Simulation summary

compound  space group  case  theory  volume per atom [Å^3/atom]  measured
SnSi$_4$C$_5$  P3m1  -  GGA-PBEsol  11.4  -
Hf2Zr2CN2  R3m  +0.75% biaxial strain in the (0001) plane  SevenNet-l3i5 (machine-learned potential)  14.2  -
CuAu-ordered AlGaAs2  P-4m2  -1.5% biaxial strain in the (110) plane  SevenNet-0+D3(BJ) (machine-learned potential)  22.5  -
LuYSi$_2$O$_7$  C2  +1.6% uniaxial strain along [001]  TPSS  12.8  -
Eu$_3$BaO$_4$  Pm$\bar{3}$m  -  GGA-PBE  17.7  -
In$_2$CS  R3m  -1% biaxial strain in the (0001) plane  DFT-LDA  19.8  -
NbMoO$_4$  Cmmm  at 4 GPa  GGA-PBE  11.4  -
TaPI  P$\bar{6}$m2  P-6m2 order with 5% unlike pairs  PBE+D3(BJ)  22.1  -
InLi$_3$  Fm$\bar{3}$m  +3% uniaxial strain along [110]  SevenNet-0 (machine-learned potential)  18.6  -
TaZrN$_2$  P$\bar{6}$m2  -  GGA-PBE  13.3  -
La2NP  R-3m  -0.5% biaxial strain in the (0001) plane  GGA-PBE  22.7  -
PbLa$_3$  Pm$\bar{3}$m  -  PET-MAD-S 1.6 (machine-learned potential)  33.5  -
copper (Cu)  -  -0.8% uniaxial strain along [110]  GFN1-xTB (tight binding)  14.0  unstrained Cu (Fm-3m): volume = 11.81 Å³/atom (diffraction)
Sn$_3$Zr$_3$N$_8$  R3  -  PET-OMAD-S (machine-learned potential)  15.3  -
SrIr2  Fd-3m  -  PET-OMAD-S (machine-learned potential)  18.6  -
tantalum nitride (TaN)  P6$_3$/mmc  -  GGA-PBEsol  10.6  volume = 9.89 Å³/atom (diffraction)